First-principles data

Q: What does r²SCAN give for Cu3FeS4 (space group I-42m, No. 121)?
A: The computed VBM–CBM gap is 0.0 eV.

Task: estimate the G0W0 with spin-orbit coupling result for La2(CN2)3 (space group C2/m).
Answer: computed VBM–CBM gap 4.6 eV

Task: estimate the HSE06 result for SrZrO3 (space group Pnma, No. 62).
Answer: computed VBM–CBM gap 5.3 eV

Task: estimate the HSE06 result for Sn5O2(PO4)2 (space group P-1, No. 2).
Answer: computed VBM–CBM gap 3.5 eV

Task: estimate the r²SCAN result for RuSi2 (space group Cmce, No. 64).
Answer: computed VBM–CBM gap 0.8 eV

Q: What does r²SCAN give for ordered W0.875Mo0.125 (space group Im-3m, No. 229)?
A: The computed VBM–CBM gap is 0.0 eV.

Q: What does an optimally tuned hybrid with spin-orbit coupling give for CsAlO2 (space group Fd-3m, No. 227)?
A: The computed VBM–CBM gap is 7.6 eV.

Task: estimate the HSE06 result for Cd3Te2S (space group Cc).
Answer: computed VBM–CBM gap 1.5 eV

Q: What does r2SCAN+rVV10 give for anti-CdI2-type Ta2C?
A: The computed VBM–CBM gap is 0.0 eV.
In the lab, it shows a band gap of 0 eV (a metal, no gap).

Q: What does r²SCAN give for NaCl-type PaC?
A: The computed VBM–CBM gap is 0.0 eV.

Q: What does DD-r2SCANH with spin-orbit coupling give for α-NaFeO2-type SrHfN2?
A: The computed VBM–CBM gap is 1.2 eV.

Task: estimate the r²SCAN result for CdIn2GeN4 (space group Pmn2_1, No. 31).
Answer: computed VBM–CBM gap 0.7 eV

Task: estimate the r²SCAN result for TiAl2 (space group Pnma, No. 62).
Answer: computed VBM–CBM gap 0.0 eV

Q: What does r2SCAN+rVV10 give for In5P3S3 (space group Pmm2, No. 25)?
A: The computed VBM–CBM gap is 1.1 eV.

Task: estimate the HSE06 result for ordered Ge0.125Si0.875 (space group R3m, No. 160).
Answer: computed VBM–CBM gap 1.1 eV

Task: estimate the r²SCAN result for Ti6AlSn (space group P2_1/m, No. 11) (spin-paired calculation).
Answer: computed VBM–CBM gap 0.0 eV

Q: What does HSE06 give for In2AlN3 (space group Cmc2_1, No. 36)?
A: The computed VBM–CBM gap is 2.1 eV.

Q: What does HSE06 give for BaCu2S2 (space group I4_1/amd, No. 141)?
A: The computed VBM–CBM gap is 2.7 eV.
Measurements on BaCu2S2 (phase not stated) find a band gap of 2.3 eV.

Q: What does r²SCAN give for Zr3Co (space group Cmcm)?
A: The computed VBM–CBM gap is 0.0 eV.

Task: estimate the G0W0 with spin-orbit coupling result for CaPbF4 (space group P4/mmm, No. 123).
Answer: computed VBM–CBM gap 6.9 eV

Task: estimate the r²SCAN result for CaTaB4 (space group P6/mmm, No. 191).
Answer: computed VBM–CBM gap 0.0 eV

Task: estimate the HSE06 result for SrGeS3 (space group P2_1/c, No. 14).
Answer: computed VBM–CBM gap 3.3 eV

Q: What does GW (G₀W₀@r2SCAN) give for RbLaS2 (space group R-3m, No. 166) (start: r²SCAN)?
A: The computed VBM–CBM gap is 4.1 eV.
In experiments on RbLaS2 (R-3m), the band gap is 3.84 eV (doped, band edge in photoluminescence excitation).

Task: estimate the r²SCAN result for L12 Fe3Ge.
Answer: computed VBM–CBM gap 0.0 eV

Q: What does HSE06 give for ZnAlAsSe (space group R3m, No. 160)?
A: The computed VBM–CBM gap is 2.4 eV.

Q: What does HSE06 give for PbGa2O4 (space group Ama2, No. 40)?
A: The computed VBM–CBM gap is 4.8 eV.

Q: What does r²SCAN give for Y3InN (space group Pm-3m, No. 221)?
A: The computed VBM–CBM gap is 0.0 eV.

Q: What does r²SCAN give for Ti4N5 (space group I4/m, No. 87)?
A: The computed VBM–CBM gap is 0.0 eV.

Task: estimate the r²SCAN result for Ca5As4P4 (space group C2/m).
Answer: computed VBM–CBM gap 1.3 eV

Q: What does DD-RSH-CAM with spin-orbit coupling give for ordered Mg0.75Zn0.25Te (space group P-43m, No. 215)?
A: The computed VBM–CBM gap is 3.1 eV.

Q: What does HSE06 give for LiGeS2 (space group P-1)?
A: The computed VBM–CBM gap is 3.0 eV.

Task: estimate the an optimally tuned hybrid with spin-orbit coupling result for Ba8Zr3Sb4O24 (space group I4/mmm, No. 139).
Answer: computed VBM–CBM gap 5.8 eV